Calculated properties

PET-OMAD-S (machine-learned potential) predicts that Ag1 Ir5 (P4/mmm) (in the Ir5Cu lattice) has an arithmetic mean of the Voigt and Reuss shear moduli of 212.8 GPa, an isotropic Young's modulus in the Voigt–Reuss–Hill (VRH) scheme of 539.9 GPa, a C11 of 698.3 GPa, a C12 of 202.3 GPa, a C13 of 279.5 GPa and a C33 of 583.4 GPa.

MACE-MPA-0 (machine-learned potential) gives Al1 In1 Se4 Sr1 (P4/nbm) an arithmetic mean of the Voigt and Reuss shear moduli of 15.67 GPa, an isotropic Young's modulus in the Voigt–Reuss–Hill (VRH) scheme of 39.62 GPa, a C11 of 41.96 GPa, a C12 of 21.39 GPa, a C13 of 12.92 GPa and a C33 of 77.86 GPa.

DFT (r2SCAN) predicts that Ga4 N3 Sb1 (P63mc) has an arithmetic mean of the Voigt and Reuss shear moduli of 52.33 GPa, an isotropic Young's modulus in the Voigt–Reuss–Hill (VRH) scheme of 136.7 GPa, a C11 of 161.5 GPa, a C12 of 85.59 GPa, a C13 of 81.02 GPa and a C33 of 257.1 GPa.

DFT-PBEsol gives La4AlGa3O12 (P-1) an arithmetic mean of the Voigt and Reuss shear moduli of 88.46 GPa, an isotropic Young's modulus in the Voigt–Reuss–Hill (VRH) scheme of 227.1 GPa, a Poisson's ratio (Hill) of 0.284, an aggregate compressional wave velocity V_P of 6.418 km s⁻¹ and a polycrystalline transverse sound velocity of 3.528 km s⁻¹.

DFT-PBEsol gives Ba2 Cd1 O6 W1 (Fm-3m) (in the Ba2MnWO6 lattice) an arithmetic mean of the Voigt and Reuss shear moduli of 71.87 GPa, an isotropic Young's modulus in the Voigt–Reuss–Hill (VRH) scheme of 191.1 GPa, a C11 of 317.1 GPa, a C12 of 121.4 GPa and a C44 of 58.35 GPa.

MACE-MPA-0 (machine-learned potential) gives Al2 Ga1 Mg1 (I-4m2) an arithmetic mean of the Voigt and Reuss shear moduli of 19.34 GPa, an isotropic Young's modulus in the Voigt–Reuss–Hill (VRH) scheme of 52.24 GPa, a C11 of 82.08 GPa, a C12 of 48.40 GPa, a C13 of 44.25 GPa and a C33 of 87.49 GPa.

PET-OMat-S+D3(BJ) (machine-learned potential) predicts that Sb1 Sc3 Se6 (P21/m) has an arithmetic mean of the Voigt and Reuss shear moduli of 28.12 GPa, an isotropic Young's modulus in the Voigt–Reuss–Hill (VRH) scheme of 72.86 GPa, a Poisson's ratio (Hill) of 0.296, an aggregate compressional wave velocity V_P of 4.293 km s⁻¹, a polycrystalline transverse sound velocity of 2.312 km s⁻¹ and an elastic Debye temperature θ_D of 270.0 K.

PET-OMAD-S (machine-learned potential) predicts that Al1 Ru1 Ti1 (Pmma) has an arithmetic mean of the Voigt and Reuss shear moduli of 60.45 GPa, an isotropic Young's modulus in the Voigt–Reuss–Hill (VRH) scheme of 159.0 GPa, a Poisson's ratio (Hill) of 0.315, an aggregate compressional wave velocity V_P of 5.822 km s⁻¹, a polycrystalline transverse sound velocity of 3.026 km s⁻¹ and an elastic Debye temperature θ_D of 411.1 K.

PET-OMat-S (machine-learned potential) predicts that Al3 Nb2 Ru1 (P63/mmc) has an arithmetic mean of the Voigt and Reuss shear moduli of 91.21 GPa, an isotropic Young's modulus in the Voigt–Reuss–Hill (VRH) scheme of 228.7 GPa, a C11 of 268.6 GPa, a C12 of 83.49 GPa, a C13 of 108.9 GPa and a C33 of 252.5 GPa.

rigid-ion Morse (force field) predicts that SnGe2O6 (P-31m) has an arithmetic mean of the Voigt and Reuss shear moduli of 136.6 GPa, an isotropic Young's modulus in the Voigt–Reuss–Hill (VRH) scheme of 344.0 GPa, a C11 of 454.5 GPa, a C12 of 163.6 GPa, a C13 of 142.8 GPa and a C33 of 353.9 GPa.

PET-OMat-S (machine-learned potential) predicts that Cd1 Cu4 Zr1 (F-43m) (in the ZrCu4Zn lattice) has an arithmetic mean of the Voigt and Reuss shear moduli of 67.12 GPa, an isotropic Young's modulus in the Voigt–Reuss–Hill (VRH) scheme of 176.0 GPa, a C11 of 222.0 GPa, a C12 of 122.0 GPa, a C44 of 81.74 GPa and a Poisson's ratio (Hill) of 0.311.

PET-OMat-S (machine-learned potential) gives Mg1 O1 an arithmetic mean of the Voigt and Reuss shear moduli of 116.5 GPa, an isotropic Young's modulus in the Voigt–Reuss–Hill (VRH) scheme of 278.7 GPa, a C11 of 271.5 GPa, a C12 of 93.16 GPa, a C44 of 139.4 GPa and a Poisson's ratio (Hill) of 0.196. In the lab, Mg1 O1 (Fm-3m) shows a shear modulus of 130.8 GPa (periclase, single crystal, 298 K, Hill average from single-crystal moduli), a Young's modulus of 310 GPa (NaCl type, polycrystal), a C11 of 286 GPa (single crystal, 293 K, ultrasonic), a C12 of 95.36 GPa, a C44 of 154.8 GPa (300 K) and a Poisson's ratio of 0.18 (rock salt, 293 K).

DFT-PBEsol gives Ca1 Cl2 Hg1 O2 Pb1 (Cm) an arithmetic mean of the Voigt and Reuss shear moduli of 17.47 GPa, an isotropic Young's modulus in the Voigt–Reuss–Hill (VRH) scheme of 46.66 GPa, a Poisson's ratio (Hill) of 0.335, an aggregate compressional wave velocity V_P of 3.313 km s⁻¹ and a polycrystalline transverse sound velocity of 1.649 km s⁻¹.

PET-OMAD-S (machine-learned potential) gives I1 Mg1 Sb1 Te2 (C2/m) an arithmetic mean of the Voigt and Reuss shear moduli of 14.09 GPa, an isotropic Young's modulus in the Voigt–Reuss–Hill (VRH) scheme of 35.18 GPa, a Poisson's ratio (Hill) of 0.249, an aggregate compressional wave velocity V_P of 2.761 km s⁻¹, a polycrystalline transverse sound velocity of 1.597 km s⁻¹ and an elastic Debye temperature θ_D of 166.7 K.

PET-OMat-S (machine-learned potential) predicts that Ir2 Ni3 (I4/mmm) has an arithmetic mean of the Voigt and Reuss shear moduli of 110.4 GPa, an isotropic Young's modulus in the Voigt–Reuss–Hill (VRH) scheme of 287.2 GPa, a C11 of 396.5 GPa, a C12 of 163.5 GPa, a C13 of 196.5 GPa and a C33 of 276.4 GPa.

DFT-PBEsol predicts that Cd1 Mg5 Se6 (P3m1) has an arithmetic mean of the Voigt and Reuss shear moduli of 15.04 GPa, an isotropic Young's modulus in the Voigt–Reuss–Hill (VRH) scheme of 40.90 GPa, a C11 of 73.87 GPa, a C12 of 38.62 GPa and a C13 of 33.76 GPa.